Calculations on Ca11HfC24 (C2/m) with r2SCANh yield a theoretical E_gap with SO coupling of 1.09 eV, a mass per unit volume of 2.68 g/cm3 and an energy relative to competing phases of 131 meV/atom. Calculations on a LaZr2N3(10-13) slab (P-3m1) with r2SCAN yield a workfunction of 2.12 eV. Calculations on the (001) surface of Ti4AgGa7Al4 (Pmmm) with RPBE yield an adsorption energy of atomic hydrogen at the GGA-RPBE level of -0.27 eV. Calculations on YbSiN2 (I-42d) with HSE06 yield a theoretical minimum direct band gap of 3.19 eV and a theoretical E_gap with SO coupling of 2.54 eV. Calculations on a ScTiCo2Si2(001) slab (P21/m) with RPBE yield an adsorption energy of intact N2 (RPBE) of -0.89 eV. With r2SCAN, we obtain for the (10-14) surface of NdMg2SbO6 (R-3) a specific surface energy of 1.40 J/m2. Calculations on AgSbO3 (Pn-3) with HSE06 yield a theoretical minimum direct band gap of 1.98 eV. When AgSbO3 (Fd-3m) is measured, the band gap is 2.3 eV (powder, spectroscopic ellipsometry). Calculations on Sn2(AsO4)(PO4)(OH)2·2H2O (P-1) with r2SCAN yield a bulk modulus B0 of 52 GPa. Calculations on Pd4Pt11Hg2Bi12Te2 (R-3m) with r2SCAN+rVV10 yield an average volume per atom of 22.4 Å3/atom. With DD-r2SCANH with spin-orbit coupling, we obtain for LiZnBeAlS4 (I-4) a theoretical electronic band gap of 5.05 eV. With r2SCAN, we obtain for a ZnAl7As8(110) slab (F-43m) a specific surface energy of 0.83 J/m2. With r2SCAN+U, we obtain for Na2Ni3O7 (P63/m) a net magnetization of 0.00 μB/atom. With r2SCAN, we obtain for GdBiO3 (R-3) a shear modulus of 36 GPa and a Young's modulus of 94 GPa. Calculations on Zr5Mo2Ge2C6 (P63/mmc) with LDA yield a ΔEf of -0.66 eV/atom. Calculations on CsLi3Ba3Pt3 (P4/nmm) with r2SCAN+rVV10 (remark: the magnetic order is undecided) yield a net magnetization of 0.03 μB/atom. Calculations on Cu4NiGa3Te8 (P-4) with r2SCAN yield an average volume per atom of 26.6 Å3/atom. With r2SCANh, we obtain for Sn3GeW4O16 (R3) a theoretical electronic band gap of 4.62 eV. Calculations on TaNiAl (Imma) with r2SCAN yield an average volume per atom of 13.8 Å3/atom. Calculations on the (001) surface plane of TiO2(B) (C2/m) with r2SCAN+rVV10 yield an E_vac − E_VBM of 7.23 eV. Measurements on TiO2 (P42/mnm) find an ionisation energy of 7.36 eV (single crystal, (001) face, photoelectron spectroscopy). Calculations on SrCa2GeI2 (C2/m) with r2SCAN+rVV10 yield an average volume per atom of 35.1 Å3/atom. Calculations on La2GeS (I41/amd) with HSE06 yield a theoretical electronic band gap of 0.00 eV. With r2SCAN, we obtain for TiCoSb (P-62m) a ΔEf of -0.29 eV/atom. With r2SCAN, we obtain for Ta2WB2 (P4/mbm) a ΔEf of -0.73 eV/atom. With r2SCAN+rVV10, we obtain for LiBiSe2 (P-3m1) a ΔEf of -0.80 eV/atom.